Task: estimate the PBEsol on HSE06 bands with spin–orbit coupling result for YScGaN₃ (yttrium scandium gallium nitride) (P3m1, no. 156) ((0001) biaxial strain, ε = -2.25%).
Answer: 300 K electron mobility averaged over x, y and z 356.0 cm2/V·s, electron mobility μn (avg. in strained plane, T = 300 K) 361.0 cm2/V·s, electron mobility μ⊥ (perpendicular to the strained plane, T = 300 K) 346.0 cm2/V·s, hole mobility at 300 K averaged over x, y and z 171.3 cm2/V·s, μp (∥ strained plane, avg., 300 K) 88.29 cm2/V·s and hole mobility perpendicular to the strained plane at 300 K 337.4 cm2/V·s

Q: What does PBEsol on HSE06 bands with spin–orbit coupling give for GaAl₂N₃ (gallium aluminum nitride) (I4̄m2, no. 119)?
A: The 300 K electron mobility averaged over x, y and z is 517.4 cm2/V·s, the ab-plane electron mobility μe at T = 300 K is 474.1 cm2/V·s, the electron mobility along the c axis at 300 K is 604.2 cm2/V·s, the hole mobility at 300 K averaged over x, y and z is 43.19 cm2/V·s, the basal-plane hole mobility at 300 K is 46.57 cm2/V·s and the 300 K hole mobility along the crystallographic c axis is 36.43 cm2/V·s.

Q: What does PBEsol on HSE06 bands with spin–orbit coupling give for AlB2N2P (I-4m2) (-1.2% biaxial strain in the (001) plane)?
A: The 300 K electron mobility averaged over x, y and z is 628.6 cm2/V·s, the electron mobility μn (avg. in strained plane, T = 300 K) is 848.9 cm2/V·s, the electron mobility μ⊥ (perpendicular to the strained plane, T = 300 K) is 187.9 cm2/V·s, the hole mobility at 300 K averaged over x, y and z is 195.6 cm2/V·s, the μp (∥ strained plane, avg., 300 K) is 251.8 cm2/V·s and the hole mobility perpendicular to the strained plane at 300 K is 83.06 cm2/V·s.

Q: What does PBEsol on HSE06 bands with spin–orbit coupling give for AlN (F-43m) (remark: doubtful)?
A: The 300 K electron mobility averaged over x, y and z is 604.0 cm2/V·s.
Experiment gives AlN (P63mc) an electron mobility of 426 cm²/(V s).

Q: What does PBEsol on HSE06 bands with spin–orbit coupling give for AlBNP (P3m1, no. 156)?
A: The 300 K electron mobility averaged over x, y and z is 348.2 cm2/V·s, the ab-plane electron mobility μe at T = 300 K is 285.6 cm2/V·s, the electron mobility along the c axis at 300 K is 473.6 cm2/V·s, the electron mobility μe in the loading direction at T = 300 K is 285.6 cm2/V·s, the average μe perpendicular to the stress direction at T = 300 K is 379.6 cm2/V·s and the hole mobility at 300 K averaged over x, y and z is 184.4 cm2/V·s.

Q: What does PBEsol on HSE06 bands with spin–orbit coupling give for Ca₃NSb (Pm3̄m, no. 221)?
A: The 300 K electron mobility averaged over x, y and z is 189.9 cm2/V·s, the electron mobility μe in the loading direction at T = 300 K is 189.9 cm2/V·s, the average μe perpendicular to the stress direction at T = 300 K is 189.9 cm2/V·s, the hole mobility at 300 K averaged over x, y and z is 273.0 cm2/V·s, the hole mobility along the stress direction at 300 K is 273.0 cm2/V·s and the mean hole mobility transverse to the applied stress at 300 K is 273.0 cm2/V·s.

Q: What does PBEsol on HSE06 bands with spin–orbit coupling give for beta-silicon carbide?
A: The 300 K electron mobility averaged over x, y and z is 2043 cm2/V·s and the hole mobility at 300 K averaged over x, y and z is 169.3 cm2/V·s.
Experimentally, it has an electron mobility of 950 cm²/(V s) (zincblende, 298 K) and a hole mobility of 100 cm²/(V s) (295 K, Hall mobility).

Task: estimate the PBEsol on HSE06 bands with spin–orbit coupling result for c-boron nitride (at p = 4 GPa).
Answer: 300 K electron mobility averaged over x, y and z 1239 cm2/V·s and hole mobility at 300 K averaged over x, y and z 368.9 cm2/V·s
As measured, BN (cubic, F-43m) at ambient pressure has a hole mobility of 500 cm²/(V s) (300 K). As measured, BN (zincblende, F-43m) has an electron mobility of 200 cm²/(V s) (n-type, highest achieved, donor density 6e16 cm-3).

Task: estimate the PBEsol on HSE06 bands with spin–orbit coupling result for B3 zinc oxide ((001) biaxial strain, ε = +1.5%).
Answer: 300 K electron mobility averaged over x, y and z 314.8 cm2/V·s, electron mobility μn (avg. in strained plane, T = 300 K) 313.9 cm2/V·s and electron mobility μ⊥ (perpendicular to the strained plane, T = 300 K) 316.4 cm2/V·s
As measured, unstrained ZnO (adamantine, P63mc) has an electron mobility of 200 cm²/(V s) (300 K, Hall mobility).

Task: estimate the PBEsol on HSE06 bands with spin–orbit coupling result for B3 beryllium selenide.
Answer: 300 K electron mobility averaged over x, y and z 547.6 cm2/V·s and hole mobility at 300 K averaged over x, y and z 273.9 cm2/V·s

Q: What does PBEsol on HSE06 bands with spin–orbit coupling give for zinc-blende BP (F-43m)?
A: The 300 K electron mobility averaged over x, y and z is 1386 cm2/V·s and the hole mobility at 300 K averaged over x, y and z is 1017 cm2/V·s.
Measurements on BP (F-43m) find an electron mobility of 120 cm²/(V s) (300 K, drift mobility, purest material) and a hole mobility of 70 cm²/(V s) (sphalerite, low-temperature, 298 K).

Task: estimate the PBEsol on HSE06 bands with spin–orbit coupling result for GaHSiSr (P3m1, no. 156) ((0001) biaxial strain, ε = -1%).
Answer: 300 K electron mobility averaged over x, y and z 254.7 cm2/V·s, electron mobility μn (avg. in strained plane, T = 300 K) 323.4 cm2/V·s, electron mobility μ⊥ (perpendicular to the strained plane, T = 300 K) 117.4 cm2/V·s, hole mobility at 300 K averaged over x, y and z 227.8 cm2/V·s, μp (∥ strained plane, avg., 300 K) 248.9 cm2/V·s and hole mobility perpendicular to the strained plane at 300 K 185.5 cm2/V·s

Q: What does PBEsol on HSE06 bands with spin–orbit coupling give for rhombohedral aluminum carbide ((0001) biaxial strain, ε = -0.5%)?
A: The 300 K electron mobility averaged over x, y and z is 285.6 cm2/V·s, the electron mobility μn (avg. in strained plane, T = 300 K) is 345.3 cm2/V·s, the electron mobility μ⊥ (perpendicular to the strained plane, T = 300 K) is 166.3 cm2/V·s, the hole mobility at 300 K averaged over x, y and z is 22.92 cm2/V·s, the μp (∥ strained plane, avg., 300 K) is 29.04 cm2/V·s and the hole mobility perpendicular to the strained plane at 300 K is 10.69 cm2/V·s.

Task: estimate the PBEsol on HSE06 bands with spin–orbit coupling result for CdH₂O₂ (P3̄m1, no. 164) ((0001) biaxial strain, ε = +2%).
Answer: 300 K electron mobility averaged over x, y and z 102.8 cm2/V·s, electron mobility μn (avg. in strained plane, T = 300 K) 117.6 cm2/V·s and electron mobility μ⊥ (perpendicular to the strained plane, T = 300 K) 73.12 cm2/V·s

Task: estimate the PBEsol on HSE06 bands with spin–orbit coupling result for B1 strontium selenide.
Answer: 300 K electron mobility averaged over x, y and z 52.71 cm2/V·s, electron mobility μe in the loading direction at T = 300 K 52.71 cm2/V·s and average μe perpendicular to the stress direction at T = 300 K 52.71 cm2/V·s

Task: estimate the PBEsol on HSE06 bands with spin–orbit coupling result for CsAu (cesium auride) (Pm3̄m, no. 221) ((110) biaxial strain, ε = +1.6%).
Answer: 300 K electron mobility averaged over x, y and z 149.9 cm2/V·s, electron mobility μn (avg. in strained plane, T = 300 K) 149.3 cm2/V·s, electron mobility μ⊥ (perpendicular to the strained plane, T = 300 K) 151.1 cm2/V·s, hole mobility at 300 K averaged over x, y and z 316.1 cm2/V·s, μp (∥ strained plane, avg., 300 K) 309.6 cm2/V·s and hole mobility perpendicular to the strained plane at 300 K 329.2 cm2/V·s